Simulation summary

compound, space group, system, method, remark, highest phonon wavenumber at q = 0 (without LO–TO splitting) [cm-1], lab value
EuGe2-type barium disilicide, -, at 2 GPa, DFT-r2SCAN, without LO-TO splitting, 426, "BaSi2 (orthorhombic, Pnma): highest zone-centre phonon 486 cm⁻¹ (film, Raman microscopy)"
CsGaTe2, P-1, -, DFT-r2SCAN, without LO-TO splitting, 232, -
NaLiH4O2BrI, "Pm, no. 6", at 4 GPa, r2SCAN+D3(BJ), without LO-TO splitting, 3523, -
ordered Ta0.5Nb0.5OBr2I, "Cm, no. 8", -, r2SCAN+D3(BJ), without LO-TO splitting, 413, -
TiRh2Ga, "I4/mmm, no. 139", -, DFT-PBEsol, without LO-TO splitting, 253, -
NaCl-type indium monoselenide, -, -, DFT-PBEsol, without LO-TO splitting, 101, "InSe (gamma (layered), R3m): highest zone-centre phonon 227 cm⁻¹ (Raman)"
RbPBr6, C2/m, +1.5% biaxial strain in the (001) plane, DFT-r2SCAN, without LO-TO splitting, 346, -
Nb5In, P4/mmm, +1.2% biaxial strain in the (001) plane, DFT-PBEsol, without LO-TO splitting, 226, -
NaRa2O6Br, "Fm-3m, no. 225", -, DFT-HSE06, without LO-TO splitting, 669, -
HfNbGaC, "P-3m1, no. 164", -, DFT-PBEsol, without LO-TO splitting, 637, -
SiHF3 (trifluorosilane), "Cmc21, no. 36", -, r2SCAN+D3(BJ), without LO-TO splitting, 2398, -
GaAl5PAs5, "P3m1, no. 156", -, PET-OMAD-S (machine-learned potential), without LO-TO splitting, 427, -